| Compound | Space group | Case | Functional | Atomic volume [Å³/atom] | measured |
|---|---|---|---|---|---|
| KBaBi | F-43m | - | DFT (r2SCAN) | 49 | - |
| BeLiVO4 | #82 | - | DFT (r2SCAN) | 11 | - |
| Hf2GaAl3 | R-3m | - | DFT-PBEsol | 17 | - |
| In2Ga2PSb3 | #8 | at 1.5 gigapascals | DFT (LDA) | 28 | - |
| MgZr3Pt2CuAl2 | Amm2 | - | hybrid DFT (HSE06) | 18 | - |
| MoP | #187 | - | DFT-PBEsol | 14 | volume 14.35 Å³/atom (diffraction) |
| Zn2Sn2As3Sb | #5 | -1.6% biaxial strain parallel to (001) | hybrid DFT (HSE06) | 26 | - |
| H2HgNCl | #51 | -0.5% axial strain in the [010] direction | rVV10 | 15 | - |
| Y2LiSi2 | #127 | - | DFT (LDA) | 20 | - |
| Cs2KRbAgAuP2 | #1 | - | AM05 | 32 | - |
| KLiB2O4 | #82 | - | SOGGA | 9 | - |
| CsKCd2As2 | #12 | - | hybrid DFT (HSE06) | 33 | - |
| V2InN | #166 | - | DFT (r2SCAN) | 13 | - |
| Ni3Si | #221 | - | GFN1-xTB (tight binding) | 13 | - |
| ScAlN2 | P2/m | - | PET-MAD-S 1.6 (machine-learned potential) | 10 | - |
| Cd2PbS3 | #186 | - | DFT (r2SCAN) | 28 | - |